Computed values

With PBEsol, we obtain for orthorhombic B1 Mn1 (Cmcm) an average DOS within approximately ±0.2 eV of the Fermi level of 0.625 states/eV per atom, an average electron speed at the Fermi level of 2.648 10⁵ m/s, a spin polarization P close to the Fermi level of 17.82 % and a maximum spin magnetic moment on a single atom of 1.592 μB. With PBEsol, we obtain for monoclinic Al6 Ta1 W1 (C2/m) an average DOS within approximately ±0.2 eV of the Fermi level of 0.410 states/eV per atom. Calculations on rhombohedral In1 Sb3 Te6 (R-3m) (R-3m atomic arrangement with 0% mixed pairs) with MACE-MPA-0 (machine-learned potential) (remark: doubtful: it includes the strain energy of another functional's geometry) yield a ΔEf of -0.19 eV per atom. Calculations on monoclinic Br6 C6 (P21/c) ((100) biaxial strain, ε = +0.75%) with HSE06+D3 yield a calculated min. direct gap of 3.689 eV, a hole effective mass (harmonic mean over directions) of 2.300 m0, a ΔE vs. the undeformed cell of -0.052 meV/atom and a mean in-plane stress σ∥ (positive = tensile) of 0.073 GPa. With MS-B86bl, we obtain for CrRu2MgZn (Pmmn) (+2.25% biaxial strain in the (100) plane) an average DOS within approximately ±0.4 eV of the Fermi level of 0.689 states/eV per atom. With PET-OMat-S (machine-learned potential), we obtain for tetragonal Al1 Fe2 Hf1 (P4/mmm) (P4/mmm atomic arrangement with 67% mixed pairs) a mean atomic volume of 13.7 Å^3/atom. With HLE17, we obtain for tetragonal Hf1 Mn2 Zn3 (P4/mmm) an average DOS within approximately ±0.4 eV of the Fermi level of 0.573 states/eV per atom and a maximum spin magnetic moment on a single atom of 3.903 μB. Calculations on monoclinic Ge3 Pb1 S1 Se3 (Cm) (-1.5% uniaxial strain parallel to [010]) with PBEsol yield a mean atomic volume of 22.8 Å^3/atom. With DD-RSH-CAM, we obtain for triclinic C2 Cl16 Si6 (P-1) (under 1.5 GPa pressure) a calculated min. direct gap of 7.596 eV. With HSE06, we obtain for tetragonal Hf1 S4 V1 (I-4) a maximum spin magnetic moment on a single atom of 1.066 μB. Calculations on orthorhombic Al1 In1 N2 (Pmc21) with TPSS yield a conduction-band effective mass of 0.16 m0. With HSE06, we obtain for monoclinic Al1 H1 O5 Se1 (C2/c) (remark: doubtful) a hole effective mass (harmonic mean over directions) of 2.762 m0. Calculations on triclinic Al5 Co2 Ir2 Ni1 (P-1) (ordered C2/m structure) with HSE06 (remark: doubtful: it includes the strain energy of another functional's geometry) yield a total energy with respect to the Cm-ordered phase of -4.900 meV/atom. Calculations on orthorhombic B4 Ta3 (Immm) ([100], [001] shear strain component = +3%) with MS0 yield a calculated band gap of 0.00 eV. With WC, we obtain for B7N5P2 (R3m) a calculated band gap of 0.00 eV. Calculations on InGa6As7 (R3) (on the lattice of InGa6P7) with HSE06 yield a ⟨dNN⟩ of 2.379 Å and an average of the 4 shortest interatomic distances from the As site of 2.394 Å. With HSE03, we obtain for LaFeGa5 (P4/mmm) (on the lattice of UFeGa5) a calculated band gap of 0.00 eV. Calculations on orthorhombic Co4 Ga3 Mn1 (Pmmm) with r²SCAN (remark: doubtful) yield a lattice parameter a of 2.946 Å, a b of 3.998 Å, a unit cell dimension c of 7.983 Å, a mass density of 8.828 g/cm³ and a ⟨dNN⟩ of 2.450 Å. With PBEsol, we obtain for Li4SnSiS6 (P1) (+3% uniaxial strain along [100]) a median energy of optical excitations of 6.184 eV, a ΔE vs. the undeformed cell of 2.374 meV/atom and a σ (uniaxial, tension positive) of 1.329 GPa. Calculations on orthorhombic Ge2 Si1 Ta2 Ti3 Zr1 (Amm2) with PBEsol yield a ΔEf of -0.68 eV per atom. With r²SCAN, we obtain for orthorhombic Ba2 Cu1 P2 (Cmc21) a ΔEf of -0.91 eV per atom. Calculations on cubic Hf3N4 (I-43d) ((110) biaxial strain, ε = +3%) with HSE06 yield a mean atomic volume of 11.2 Å^3/atom. Measurements on unstrained Hf3N4 (I-43d) find a volume of 10.75 Å³/atom (diffraction). Calculations on L12 NbCo3 (-0.8% uniaxial strain parallel to [001]) with SCAN yield an average DOS within approximately ±0.2 eV of the Fermi level of 0.694 states/eV per atom and an average electron speed at the Fermi level of 3.055 10⁵ m/s. With mBEEF, we obtain for monoclinic Ge2 I6 Sr1 (C2/m) ((001) biaxial strain, ε = +2%) (remark: doubtful) a hole effective mass (harmonic mean over directions) of 1.006 m0.